r2SCAN meta-GGA run on CsRbPb2F6 in Pmc21 finished: calculated VBM–CBM gap = 4.2 eV
DFT (PBEsol) run on trigonal hafnium monohydride in P-3m1, No. 164 finished: magnetization M = 0.0 μB/atom
HSE06 hybrid DFT run on cubic Zn4SI6 in F-43m, No. 216 finished: calculated VBM–CBM gap = 3.0 eV
HSE06 hybrid DFT run on rhombohedral HfRb2Sb2O6 in R-3m, No. 166 finished: calculated minimum direct band gap = 4.56 eV, density = 5.58 g/cm³
r2SCAN meta-GGA run on LiBeVO4 in Cmcm finished: volume = 10 Å³ per atom
r2SCAN meta-GGA run on trigonal platinum ditelluride in P-3m1, No. 164 finished: formation energy per atom = -0.4 eV per atom; vs measured: formation enthalpy = -81 kJ/mol (powder, 298.15 K, calorimetry)
r2SCAN+rVV10 run on tetragonal AuK2 in I4/mmm, No. 139 finished: volume = 42 Å³ per atom
r2SCAN+rVV10 run on monoclinic ordered GeTe0.5Se0.5 in Cm, No. 8 finished: volume = 25 Å³ per atom